formula; symmetry; system; experiment; theory; remark; result
CaInN; No. 129; -; -; DFT (PBEsol); -; DOS within ~0.2 eV of EF 0.125 states/eV per atom
Rb₂CsTcO₄; No. 82; -; -; r2SCAN meta-GGA; doubtful; direction-averaged hole mass mh (harmonic mean) 5.616 m_e
M-type yttrium orthotantalate; -; +3% uniaxial strain along [100]; unstrained YTaO4 (P2/c): volume 12.21 Å³/atom (diffraction); r2SCAN+SOC; -; volume 12.4 Å³/atom
Co₆Zn₃Sn₂Pb; No. 71; -; -; DFT (PBEsol); -; net spin moment 0.11 μ_B/atom